Calculated properties

brannerite-type CdV₂O₆ (C2/m) by PBEsol -> unit-cell edge length a 9.377 angstrom, b-axis lattice constant 3.540 angstrom, c-axis lattice parameter 6.951 angstrom, theoretical density 4.861 g/cm³, mean NN distance 1.781 angstrom, angle between the a and c axes of the conventional cell 113.2 degrees; vs measured: a = 9.359, b = 3.568, c = 6.98 Å (crystal structure determination, on the paper's own axes), density = 4280 kg/m³, or 4.28 g/cm³
Pb6SnSe7 (I4/mmm), +2% uniaxial strain along [001] by MACE-MPA-0 (machine-learned potential) -> cell volume per atom 30.3 A^3/atom